At the r2SCAN+SOC level, the (010) surface plane of CsHIF7 (P-1) (15.5 Å thin film) shows a computed direct gap E_g,dir of 4.931 eV.
At the LDA level, SbPS4 (C2221) (remark: doubtful: it includes the strain energy of another functional's geometry) shows a ΔE_f of -0.26 eV/atom.
According to HSE06, the (110) surface plane of Heusler ScPd2Sn (9.2 Å thin film) (remark: doubtful: it includes the strain energy of another functional's geometry) has an E_surf of 1.26 J/m^2.
At the PBEsol+D3(BJ) level, the Ba_{Rb} defect in vacancy-ordered double perovskite rubidium hexachlorostannate (1 of 8 replaced) (remark: doubtful) shows a computed maximum gap around the Fermi energy of 2.331 eV. In the lab, undoped Rb2SnCl6 (Fm-3m) shows an optical gap of 4.42 eV (powder, diffuse reflectance).
According to HSE06, the C_{P} defect in Cs2PtP2 (C2/c) (1 of 12 replaced) (remark: doubtful) has a computed maximum gap around the Fermi energy of 0.904 eV and a computed energy of the lowest unoccupied state relative to the highest occupied state of 0.904 eV.
According to r²SCAN, the P_{Sb} defect (site 2 of 4) in CdAl4Sb4S (Cm) (1 of 12 replaced) has a substitution energy of -0.65 eV.
At the SCAN level, Ag3InTiSe4 (P-43m) shows a direction-averaged hole mass m_h (harmonic mean) of 0.607 mₑ.
According to r2SCAN+D3(BJ)+SOC, a sheet of Bi2Sb2S3Se3 (Pmc21) (2 layers) (remark: doubtful) has an E_vac − E_VBM of 5.60 eV.
At the PBEsol level, a neutral Mg-on-Zn antisite in Mg3Pt4Zn (I4/mmm) (32-atom cell) shows a N(E) within ~0.4 eV of E_F of 0.247 states/eV per atom.
At the HSE06 level, BC2V6 (R-3) (remark: doubtful: it includes the strain energy of another functional's geometry) shows a ΔH_mix relative to CV2 (P-3m1) and BV2 (P-3m1) of 3.081 meV/atom.
According to BEEF-vdW, the neutral Ar_{i} defect in Sc2AsSe (P4/mmm) (32-atom simulation cell, with respect to the elemental phases) (remark: doubtful: it includes the strain energy of another functional's geometry) has a formation energy E_f of 8.06 eV.
According to HSE06, the (10-11) surface of Mg2Sc2Ag3 (R-3m) (8.1 Å film) (remark: doubtful: it includes the strain energy of another functional's geometry) has an E_surf of 1.08 J/m^2.
At the r2SCAN+D3(BJ)+SOC level, I substituting for Te in Cu2SiTe4 (I-42m) (3.12% I) shows a N(E) within ~0.4 eV of E_F of 0.561 states/eV per atom.
According to r2SCAN+D3(BJ), the (001) surface plane of NbWMo2C2 (P21) (18.2 Å thin film) (remark: doubtful: it includes the strain energy of another functional's geometry) has an E_surf of 3.77 J/m^2.
At the LDA level, the Ag_{Cu} defect in Cu2Cr3SbS8 (R-3m) (1 of 4 replaced) (remark: doubtful: it includes the strain energy of another functional's geometry) shows a substitution energy of 0.58 eV.
At the LDA level, the (111) surface plane of Pd (palladium) (Fm-3m) (8.9 Å thin film) (remark: doubtful: it includes the strain energy of another functional's geometry) shows an E_surf of 1.90 J/m^2. In the lab, Pd (fcc, Fm-3m) shows a mean surface energy of 2.1 J/m².
According to PBEsol, the (100) surface of Ca3Mg2Al7 (C2/m) (9.2 Å film) has a work function Φ of 3.45 eV.
At the r2SCAN+SOC level, the (100) surface plane of Nb5Bi (Cmmm) (4.6 Å thin film) shows a computed band gap of 0.00 eV.
According to HSE06, the (11-20) surface plane of Zr2TiN (P63/mmc) (7.9 Å thin film) has a N(E) within ~0.2 eV of E_F of 0.648 states/eV per atom.
At the r²SCAN level, the (100) surface of BaNiZnAs2 (I-4m2) (8.2 Å film) shows a computed band gap of 0.00 eV.
At the r2SCAN+SOC level, the (001) surface plane of LaYS3 (lanthanum yttrium sulfide) (P21/m) (15.6 Å thin film) shows an electron affinity of 4.48 eV.
At the HSE06 level, CsRbV2N4 (F-43m) shows an average volume per atom of 17.5 A^3/atom.
According to HISS, the Zn_{Cu} defect (site 2 of 2) in SrCu (P63/mmc) (1 of 16 replaced) (remark: doubtful) has a N(E) within ~0.4 eV of E_F of 0.496 states/eV per atom.
According to r²SCAN, the Nb_{Sn} defect (site 1 of 2) in SnSi3C2Ge2 (Pm) (1 of 4 replaced) has a N(E) within ~0.4 eV of E_F of 0.179 states/eV per atom.
At the r²SCAN level, the (010) surface plane of La2CuSn6 (Amm2) (6.7 Å thin film) shows a computed band gap of 0.00 eV.
At the optB86b-vdW level, TiNb2Si5Ge (C2) shows a N(E) within ~0.4 eV of E_F of 0.298 states/eV per atom.
At the PBEsol level, the (11-20) surface plane of SmTlS2 (R-3m) (4.1 Å thin film) shows a net magnetic moment μ of 1.25 μB per atom.
According to PBEsol, GeBi2Te4 (I-4m2) has a ΔE_f of -0.05 eV/atom. As measured, GeBi2Te4 (R-3m) has a formation enthalpy of -149.8 kJ/mol (298 K, EMF).
At the r²SCAN level, the (10-11) surface plane of Ti2Pd2Sn (R-3m) (7.4 Å thin film) shows a N(E) within ~0.2 eV of E_F of 0.665 states/eV per atom, a near-E_F spin polarization of 14.80 % and a largest on-site spin moment of 1.150 μ_B.
At the DD-RSH-CAM level, the Pd_{Sn} defect in rutile stannic oxide (P42/mnm) (25% Pd doping) shows a computed maximum gap around the Fermi energy of 3.642 eV and a computed energy of the lowest unoccupied state relative to the highest occupied state of 3.642 eV. Experiment gives undoped SnO2 (P42/mnm) a band gap of 3.54 eV.
According to MACE-MPA-0 (machine-learned potential), the N_{Se} defect in 2Ha-tantalum diselenide (1 of 16 replaced) (remark: doubtful: it includes the strain energy of another functional's geometry) has a substitution energy of 0.62 eV.
According to PBEsol, La5Ag4Sn (P4/mmm) (remark: without LO-TO splitting) has a highest optical phonon frequency at Γ of 134 cm-1.